Computed values

Compound, Space group, Case, measured, Functional, Theoretical band gap [eV]
GaAlB₂N₄, Amm2, +2% uniaxial strain parallel to [100], -, LDA, 3.1
Ba2BiTaO6, Pmm2, on the lattice of Pb2BiTaO6, "Ba2BiTaO6 (R-3): band gap 3.2 eV (film, 40 nm, optical absorption)", PBE0@PBE, 3.4
Ta₂VNbO₁₀, Amm2, P = 10 GPa, -, PBE0, 4.1
BiSbTe3, -, sheet, -, PBE0@PBE, 1.7
InAlO₃, R3, -, -, LDA, 2.4
ZrTiSi2, Pmmn, -, -, LDA, 0.0
Au2PbGeSe4, I-4, on the lattice of Ag2PbGeSe4, -, PBE+D3(BJ), 0.2
Mg₄SSeTe₂, P4/mmm, -, -, PBE, 0.8
CaCdZnSe3, P3m1, -, -, PBEsol, 0.9
CdZnTe₂, Pmm2, (001) in-plane biaxial strain of +0.5%, -, PBE0@PBE, 2.2
β-germanium nitride, P6₃/m, -, -, PBE, 1.8
MgScPtSi, P63mc, -, -, PBE, 0.0
CuAuRe₂O₈, I4̄, -, -, r2SCAN, 0.9
LaYAl₂O₆, P4/mmm, -, -, HSE06@PBE, 4.9
zinc diselenide, P6₃/mmc, -, -, PBEsol, 0.0
zinc-blende InP, F-43m, -, "band gap 1.35 eV (sphalerite, at Γ)", GW (G₀W₀@PBE), 1.2